hexagonal InFeO₃ [P6₃/mmc]; MACE-MPA-0 (machine-learned potential); mean atomic volume: 12 Å^3/atom; vs experiment: volume = 11.67 Å³/atom (296 K, diffraction)
tetragonal LaIrGe [I4₁md], under uniaxial strain of +0.8% in the [001] direction; PET-OMat-S (machine-learned potential); mean atomic volume: 23 Å^3/atom
BaPbHf2O6 [P4/mmm]; SevenNet-l3i5 (machine-learned potential); mean atomic volume: 15 Å^3/atom
tetragonal SnMgO₂ [P4mm], at p = 4 GPa; PBE+D3(BJ); mean atomic volume: 15 Å^3/atom
cubic GaHg [P2₁3], under uniaxial strain of -1% in the [001] direction; PET-OMAD-S (machine-learned potential); mean atomic volume: 22 Å^3/atom
tetragonal LiInO₂; GGA-PBEsol; mean atomic volume: 11 Å^3/atom
orthorhombic MgF₂ [Imma], starting from the Imma phase; PET-MAD-S 1.6 (machine-learned potential); mean atomic volume: 18 Å^3/atom; vs experiment: MgF2 (P42/mnm): volume = 10.88 Å³/atom (diffraction)
cubic Sc₆Co₇Al₁₆ [Fm-3m]; GGA-PBE; mean atomic volume: 15 Å^3/atom
trigonal Nb₃VC₂N₂ [P3m1]; GGA-PBEsol; mean atomic volume: 10 Å^3/atom
D023 Pd₃Tl, under biaxial strain of +1% in the (110) plane; MS2; mean atomic volume: 16 Å^3/atom
monoclinic Cd₅HgS₃Se₃ [Cm], under biaxial strain of +3% in the (001) plane; GGA-PBEsol; mean atomic volume: 27 Å^3/atom
cubic Cs₂TaBiS₆ [Fm-3m]; GGA-PBE; mean atomic volume: 29 Å^3/atom